Calculated properties

compound	space group	system	expt.	theory	remark	result
NaS<sub>2</sub>Y	R-3m, no. 166	(11-20) surface plane, 4.0 Å film	-	BLYP	doubtful: it includes the strain energy of another functional's geometry	surface energy 0.56 J/m²
ordered PdGe<sub>0.5</sub>Si<sub>0.5</sub>	Pmc2<sub>1</sub>, no. 26	(010) surface plane, 6.2 Å film	-	PBEsol	-	mean distance to the nearest neighbour 2.432 Å; distance between the film's outermost nuclei 4.928 Å; shortest distance between two atoms 2.370 Å
ordered Sn<sub>0.5</sub>Ge<sub>0.5</sub>Bi<sub>2</sub>Te<sub>4</sub>	C2/m, no. 12	-	-	HSE06@PBE	-	theoretical band gap 0.85 eV
alpha-Al<sub>2</sub>O<sub>3</sub>	-	-	a = 4.765, c = 12.982 Å (sapphire, 293 K)	PBEsol	-	lattice constant a 4.775 Å; lattice constant c 13.01 Å
scheelite GeO<sub>4</sub>Zr	-	(001) surface plane, 10.5 Å film	-	PBE	-	ionization potential 7.32 eV
ZrWGe2Si2	Amm2	(010) surface, 9.5 Å film	-	r2SCAN+D3(BJ)	doubtful: it includes the strain energy of another functional's geometry	surface energy 1.88 J/m²
Ag<sub>2</sub>Li<sub>2</sub>OS	Immm, no. 71	-	-	r²SCAN	-	longitudinal speed of sound in a polycrystal 3.733 km/s; transverse speed of sound in a polycrystal 1.367 km/s; elastic Debye temperature 179.3 K
Ge<sub>2</sub>O<sub>8</sub>SnZr	C222, no. 21	-	-	rigid-ion Morse (force field)	-	bulk modulus 208 GPa
cinnabar-type CdTe	-	Mn<sub>Cd</sub>, 8.33% Mn	-	PBEsol	-	lattice constant a 4.502 Å; lattice constant c 10.25 Å; mean distance from the doped site to its 4 nearest neighbours 2.716 Å; change in volume per atom -1.166 %
GaK<sub>3</sub>P<sub>2</sub>	C2/c, no. 15	(110) surface plane, 21.8 Å film	-	PBE	-	surface energy 0.20 J/m²
ordered AlP<sub>0.25</sub>As<sub>0.5</sub>Sb<sub>0.25</sub>	Cm, no. 8	(010) surface plane, 8.1 Å film	-	PBEsol	-	mean distance to the nearest neighbour 2.425 Å; distance between the film's outermost nuclei 7.150 Å; shortest distance between two atoms 2.334 Å
Hf<sub>2</sub>S<sub>8</sub>SnTi	Pm, no. 6	two-dimensional (2D) nanosheet, 2 layers	-	PBE+D3(BJ)	-	mean distance to the nearest neighbour 2.494 Å; height between the outermost atoms 8.830 Å; mean spacing of the layers 5.758 Å
ordered In<sub>0.8</sub>Al<sub>0.2</sub>P	R3m, no. 160	(11-20) surface plane, 8.3 Å film	-	PBE	-	ionization potential 5.36 eV
CuTa<sub>3</sub>	Pm-3m, no. 221	-	-	PET-OMAD-S (machine-learned potential)	-	volume 16.2 Å³ per atom
Hf<sub>3</sub>N<sub>8</sub>Si<sub>3</sub>	R3, no. 146	Si<sub>Hf</sub><sup>0</sup>, 28-atom cell	-	PBE	-	theoretical widest gap near the Fermi level 2.466 eV; theoretical gap between filled and empty levels 2.466 eV
Si<sub>4</sub>TaTi	C2, no. 5	Zr<sub>Ti</sub>, 1 in 5	-	PBE	doubtful: it includes the strain energy of another functional's geometry	substitution energy -0.04 eV
ordered Ta<sub>0.25</sub>Nb<sub>0.75</sub>P	C2, no. 5	-	-	r²SCAN	doubtful	theoretical gap between filled and empty levels 0.156 eV
ordered Na<sub>0.5</sub>Li<sub>1.5</sub>SbNbO<sub>6</sub>	R3, no. 146	-	-	PBE	-	volume 11.1 Å³ per atom
wurtzite InSb	P63mc	(11-20) surface, 7.0 Å film	-	PBE	-	surface energy 0.32 J/m²
CGe<sub>3</sub>	P-6m2, no. 187	(11-20) surface plane, 5.4 Å film	-	r²SCAN	doubtful: it includes the strain energy of another functional's geometry	surface energy 0.35 J/m²
CoPt<sub>2</sub>Si<sub>6</sub>	Immm, no. 71	-	-	PET-OMat-S (machine-learned potential)	-	formation energy -0.45 eV per atom
M-YTaO4	C2/c	-	b = 10.931 Å (powder X-ray diffraction, on the paper's own axes); YTaO4 (phase not stated): density = 7.5 g/cm³ (Nb-activated phosphor)	PBE	-	density 7.362 g/cm³; mean distance to the nearest neighbour 1.976 Å; lattice constant a 7.029 Å; lattice constant b 11.07 Å; lattice constant c 5.095 Å; β of the conventional cell 130.6 °
CGe	P6<sub>3</sub>/mmc, no. 194	-	-	rev-vdW-DF2	-	theoretical band gap 0.37 eV
CHfNTi	R3m, no. 160	(11-20) surface plane, 7.8 Å film	-	PET-OMAD-S (machine-learned potential)	-	surface energy 3.31 J/m²